Ga5AlSb6 [R3] by r2SCAN (remark: doubtful: it includes the strain energy of another functional's geometry) → ΔHf -0.22 eV per atom
Ca3Ga2O5Cl2 [I4/mmm] by r2SCAN+D3(BJ) → conduction-band effective mass 0.42 m_0
ordered Zr0.75Hf0.25O2 [P-4m2], +1.5% biaxial strain in the (001) plane by PBEsol (remark: without LO-TO splitting) → highest-frequency Γ mode without LO–TO splitting 639 cm-1
Pd2LiBi [Pm-3m] by SevenNet-0 (machine-learned potential) → GH 10.45 GPa, E_VRH 30.14 GPa, highest Γ-point phonon frequency of the simulation cell 446.6 cm-1, E − E(Fm-3m ordering) 36.49 meV/atom, Hill-averaged Poisson ratio 0.442
nickel disilicide [Fm-3m], +2% biaxial strain in the (111) plane by rSCAN → electronic density of states near the Fermi level (within about 0.2 eV) 0.281 states/eV per atom, average vF 6.622 10⁵ m/s, ⟨σ∥⟩ (tension positive) 5.647 GPa
LiAgCl2 [R-3m] by SevenNet-l3i5 (machine-learned potential) → volume 19.9 Å^3/atom
V6BC3 [Amm2] by LDA → volume 8.9 Å^3/atom
tetrataenite (FeNi) by EAM (force field) → volume 11.3 Å^3/atom [expt.: volume = 11.49 Å³/atom (diffraction)]
LiF2H [R-3m], -2% biaxial strain in the (0001) plane by PET-OMat-S (machine-learned potential) → E(ε) − E(0) 2.017 meV/atom, ⟨σ∥⟩ (tension positive) -1.934 GPa
PdTaNbSe6 [Cm], +0.75% biaxial strain in the (001) plane by r2SCAN+rVV10 → volume 22.5 Å^3/atom
ScInAlN3 [Imm2], +2.4% uniaxial strain along [001] by AM05 → conduction-band effective mass 0.50 m_0
Co3Ni2Si10 [C2/m], +1% uniaxial strain along [001] by r2SCAN → calculated bandgap energy 0.00 eV
manganese gallium selenide [I-42m], -2.4% biaxial strain in the (001) plane, other dimensions held by LDA → largest local spin magnetic moment μ_spin 4.550 μB [expt.: unstrained MnGa2Se4 (I-4): ordered moment = 4.8 μB (for Mn, neutron powder diffraction at 4.2 and 3 K)]
ZnSnO2 [P4mm] by LDA+U (remark: doubtful) → conduction-band effective mass 0.32 m_0
ordered InSe0.5S0.5 [P3m1], P3m1 order with 33% unlike pairs by PBE+D3(BJ) → E − E(P-6m2 order, 33% unlike pairs) 0.012 meV/atom
Sc2In2SeS3Te2, sheet by LDA (remark: doubtful) → EA 5.49 eV
211 MAX phase Nb2AlC, at 12 GPa by PBE → frequency of the lowest Γ-point optical mode (negative values denote imaginary frequencies) 90.96 cm-1
HfSi5N8 [Pm] by PBE → conduction-band effective mass 0.92 m_0
ordered In0.5Ga0.5S, two-dimensional (2D) nanosheet by r2SCAN (remark: without LO-TO splitting) → highest-frequency Γ mode without LO–TO splitting 334 cm-1
ordered Cd0.5Zn0.5Se [R3m] by PBE+U → calculated direct gap Eg,dir 0.621 eV [expt.: Cd0.5Zn0.5Se (alloy, F-43m): band gap = 2.1 eV (experimental value quoted from Adachi's 2009 compilation)]
Mn2RhCo5B2 [P4/mbm] by PBE → magnetic moment 1.24 μB per atom
AuAg2CuIn12 [Pmm2], +1.6% biaxial strain in the (100) plane by PET-OMat-S (machine-learned potential) → E(ε) − E(0) 1.076 meV/atom, ⟨σ∥⟩ (tension positive) 0.398 GPa
Ta2CrV2N5 [P3m1], +1% uniaxial strain along [0001] by CHGNet 0.3.0 (machine-learned potential) → volume 9.6 Å^3/atom
KScCd2F8 [Cm], on the lattice of KScZn2F8 by PBE → calculated bandgap energy 3.85 eV
Sc2Ge2Te5 [P-3m1] by PBE → calculated bandgap energy 0.59 eV
Li3Mn2Ni2O8 [P-1] by PBE+U → volume 9.5 Å^3/atom
Mo3P [I-42m] by r2SCAN → volume 14.5 Å^3/atom [expt.: volume = 14.46 Å³/atom (173 K, diffraction)]
B11 TiCu, at 6 GPa by PBE → electronic density of states near the Fermi level (within about 0.2 eV) 0.596 states/eV per atom, average vF 3.953 10⁵ m/s
MnWCoNi [Fmmm], -1.5% biaxial strain in the (001) plane by PET-OMAD-S (machine-learned potential) → E(ε) − E(0) 9.330 meV/atom, ⟨σ∥⟩ (tension positive) -8.759 GPa
TaWO4 [Cmmm] by r2SCAN+rVV10 → electronic density of states near the Fermi level (within about 0.2 eV) 0.444 states/eV per atom
ordered Ta1.5Nb1.5Ga [Pmm2], -3% uniaxial strain along [100], other dimensions held by PBEsol → mean nearest-neighbour (NN) spacing 2.568 Å, shortest Nb–neighbor distance in the first coordination shell 2.435 Å, maximum distance from Nb to its first-shell neighbors 3.162 Å
Os2B3C [Pmn21], at 12 GPa by LDA → electronic density of states near the Fermi level (within about 0.4 eV) 0.363 states/eV per atom